{"formula": "HfCo5", "sg": "F-43m, no. 216", "xc": "r²SCAN", "volume [Å³ per atom]": 12.5}
{"formula": "CaLaGe3", "sg": "Cmcm, no. 63", "xc": "r²SCAN", "volume [Å³ per atom]": 24.2}
{"formula": "RbDySe2", "sg": "R-3m", "xc": "r²SCAN+rVV10", "volume [Å³ per atom]": 30.0}
{"formula": "CsBC7", "sg": "P6_3/mmc, no. 194", "xc": "PBEsol", "volume [Å³ per atom]": 14.5}
{"formula": "Zr23Sn8RuO64", "sg": "P-42m, no. 111", "xc": "r²SCAN", "volume [Å³ per atom]": 11.2}
{"formula": "SnGe2O6", "sg": "C2/c, no. 15", "xc": "r²SCAN", "volume [Å³ per atom]": 13.3}
{"formula": "Li7TlAg32F40", "sg": "P4", "xc": "r²SCAN", "volume [Å³ per atom]": 13.2}
{"formula": "Ba2HfZrN4", "sg": "Pmma, no. 51", "xc": "r²SCAN", "volume [Å³ per atom]": 18.1}
{"formula": "CuAl", "sg": "P2/m, no. 10", "xc": "r²SCAN", "volume [Å³ per atom]": 13.0, "observed": "CuAl (C2/m): volume = 14.03 Å³/atom (diffraction)"}
{"formula": "PrNi2Sb2", "sg": "P4/nmm, no. 129", "xc": "r²SCAN", "volume [Å³ per atom]": 19.9}
{"formula": "ordered InSb0.25As0.75", "sg": "Cmcm, no. 63", "xc": "r²SCAN+rVV10", "volume [Å³ per atom]": 31.3}
{"formula": "InBrF2", "sg": "P3_221, no. 154", "xc": "r²SCAN+rVV10", "volume [Å³ per atom]": 18.3}
{"formula": "Ta16SiSe8", "sg": "P4mm, no. 99", "xc": "r²SCAN+D4", "volume [Å³ per atom]": 21.4}
{"formula": "Ta20C19", "sg": "C2/m, no. 12", "xc": "r²SCAN", "volume [Å³ per atom]": 11.3}
{"formula": "Hf2Zr2Hg2C3", "sg": "P-3m1, no. 164", "xc": "r²SCAN", "volume [Å³ per atom]": 15.9}
{"formula": "Pt5Cd3", "sg": "Cmmm", "xc": "r²SCAN", "volume [Å³ per atom]": 16.5}
{"formula": "Sc3Co", "sg": "Pnma, no. 62", "xc": "r²SCAN", "volume [Å³ per atom]": 20.1}
{"formula": "Ta3Ni4Be2Si2", "sg": "Immm, no. 71", "xc": "r²SCAN", "volume [Å³ per atom]": 12.2}
{"formula": "V13S24", "sg": "C2/m", "xc": "r²SCAN", "volume [Å³ per atom]": 18.0}
{"formula": "KSc(C2O4)2·4H2O", "sg": "I4_1/a, no. 88", "xc": "r²SCAN", "volume [Å³ per atom]": 10.2}
{"formula": "CsNb2AsSe2", "sg": "P-6m2", "xc": "r²SCAN+rVV10", "volume [Å³ per atom]": 22.2}
{"formula": "MgAl2SiP4", "sg": "I-42m, no. 121", "xc": "r²SCAN", "volume [Å³ per atom]": 20.7}
{"formula": "ordered TaTe0.5Se1.5", "sg": "P6_3/mmc, no. 194", "xc": "r²SCAN", "volume [Å³ per atom]": 24.9}
{"formula": "Mg2Zn3O5", "sg": "Pna21", "xc": "HSE06", "volume [Å³ per atom]": 11.9}